Calculated properties

DFT (PBEsol) predicts that Zn2PtAg (P4/mmm, #123) has a bulk resistivity × MFP, basal plane of 13.73 10⁻¹⁶ Ω m², a ρ × λ parallel to the c axis of 9.074 10⁻¹⁶ Ω m², a Hill-averaged Poisson ratio of 0.344, a longitudinal wave velocity of the polycrystalline aggregate of 4.138 km s⁻¹, an aggregate shear-wave velocity V_S of 2.017 km s⁻¹ and a Debye characteristic temperature from elastic data of 275.8 K. PET-OMAD-S (machine-learned potential) predicts that SrCuSeF (P4/nmm) (+2% uniaxial strain along [110], other dimensions held) has a lowest optical-branch frequency at the BZ center (negative for an imaginary mode) of 40.88 cm^-1. DFT (PBEsol) predicts that SrRu2Ga3 (P6/mmm, #191) (remark: without LO-TO splitting) has a top zone-centre optical mode of 252 cm^-1. DFT (PBEsol) gives BaAg2SnS2Se2 (C2, #5) (-2% (001) biaxial strain) a lowest optical-branch frequency at the BZ center (negative for an imaginary mode) of 34.58 cm^-1. DFT (r2SCAN) gives Ag2TiSe3 (Imm2, #44) (remark: without LO-TO splitting) a top zone-centre optical mode of 340 cm^-1. DFT (PBEsol) gives TaMoCuPt (Pmmm, #47) (remark: without LO-TO splitting) a top zone-centre optical mode of 222 cm^-1. SCAN+rVV10 predicts that BaIr2P2 (I4/mmm, #139) has a N(E) within ~0.2 eV of E_F of 0.480 states/eV per atom. SevenNet-l3i5+D3(BJ) (machine-learned potential) gives Li2TaBiO6 (R3) a lowest optical-branch frequency at the BZ center (negative for an imaginary mode) of 146.1 cm^-1. PET-OMat-S (machine-learned potential) predicts that Ni4Mg3In5 (P-43m, #215) has a modulus of rigidity (Hill average) of 28.26 GPa, an E_VRH of 74.24 GPa, an elastic tensor component C11 of 112.6 GPa, an elastic tensor component C12 of 43.12 GPa, an elastic tensor component C44 of 24.62 GPa and a Hill-averaged Poisson ratio of 0.313. PET-OMat-S (machine-learned potential) predicts that MnCo5P (P4/mmm) has a modulus of rigidity (Hill average) of 131.3 GPa, an E_VRH of 325.8 GPa, an elastic tensor component C11 of 343.8 GPa, an elastic tensor component C12 of 138.8 GPa, an elastic tensor component C13 of 147.7 GPa and an elastic tensor component C33 of 326.5 GPa. PBEsol+SOC predicts that Y3Fe2Zn (P4/mmm, #123) has a N(E) within ~0.2 eV of E_F of 1.204 states/eV per atom, a highest spin magnetic moment among all atomic sites of 2.310 μ_B and a largest absolute orbital contribution to an atom's magnetic moment of 0.080 μ_B. DFT (r2SCAN) gives Li3As (lithium arsenide) (P63/mmc, #194) an atomic volume of 16 A^3/atom. In the lab, it shows a volume of 16.27 Å³/atom (diffraction). DFT (PBEsol) predicts that Ba4P2IBr (P2/m, #10) (remark: doubtful) has a static relative permittivity of 15. PET-OMAD-S+D3(BJ) (machine-learned potential) gives CuCOBr (Pmn21, #31) (remark: without LO-TO splitting) a top zone-centre optical mode of 2097 cm^-1. DFT (r2SCAN) predicts that YGe2TaO8 (I-4m2, #119) has a lattice parameter a of 6.770 Å, a lattice parameter c of 6.211 Å, a ρ of 6.336 g/cm³ and a mean NN distance of 1.815 Å. r2SCANh gives MgHg2Zn3S6 (P3m1, #156) a calculated E_g (direct) of 1.841 eV.